DFT results

r2SCAN+rVV10 run on RbK3Te2O6 in P-3 finished: atomic volume = 20.0 A^3/atom
r2SCANh run on MnCa8Ge7O24 in P-1 finished: atomic volume = 10.2 A^3/atom
r2SCAN meta-GGA run on Li7Ti11O24 in C2/m finished: atomic volume = 10.4 A^3/atom
r2SCAN+rVV10 run on Al2CuAsSe2 in I-4m2 finished: atomic volume = 21.8 A^3/atom
r2SCAN+rVV10 run on Cs3Se2H in P2_1/c finished: atomic volume = 38.8 A^3/atom
r2SCAN meta-GGA run on Cu2TlS2 in I4/mmm finished: atomic volume = 19.2 A^3/atom [measured: volume 19.09 Å³/atom (diffraction)]
r2SCANh run on NaY18Cu5Si6S42 in R3 finished: atomic volume = 20.2 A^3/atom
r2SCAN meta-GGA run on V5Ba2O9 in P4/mmm, NM calculation finished: atomic volume = 11.3 A^3/atom
r2SCAN meta-GGA run on Cu2ZrSn in P63/mmc finished: atomic volume = 16.8 A^3/atom
r2SCAN meta-GGA run on CuSbS in Pnma finished: atomic volume = 22.5 A^3/atom
r2SCAN meta-GGA run on Cu3Na2Ge4O12 in P-1 finished: atomic volume = 12.2 A^3/atom [measured: volume 12.12 Å³/atom (298 K, diffraction)]
HSE06 hybrid DFT run on Bi16YSr7O48 in P-31m finished: atomic volume = 15.7 A^3/atom
r2SCAN meta-GGA run on Au5Sr7 in C2/m finished: atomic volume = 33.8 A^3/atom
r2SCANh run on HgCu2SiTe3Se in Cm finished: atomic volume = 26.5 A^3/atom
r2SCAN+D4 run on NbSeS in P-3m1 finished: atomic volume = 21.2 A^3/atom
r2SCAN+rVV10 run on BiCuTe2 in Pnma finished: atomic volume = 30.0 A^3/atom